Calculated properties

compound & symmetry & case & experiment & theory & result \\
\hline
BaSrTi2O6 & Fm-3m & +1% uniaxial strain along [110], other dimensions held & BaSrTi2O6 (alloy, Pm-3m): smallest direct gap 3.96 eV (film, optical transmittance) & PBE & calculated Eg^dir 1.750 eV \\
CaCu3Mn4O12 & Im-3 & - & a = 7.241 Å (cubic perovskite-like, X-ray diffraction) & PBE+U & a-axis lattice constant 7.399 Å \\
CuZn2GaS4 & I-42m & under uniaxial strain of +2% in the [001] direction & - & LDA & calculated energy band gap 1.21 eV \\
TaVN2 & P-6m2 & ordered P-6m2 structure with 100% unlike-atom pairs & - & PET-MAD-S 1.6 (machine-learned potential) & mean atomic volume 11.3 Å³ per atom \\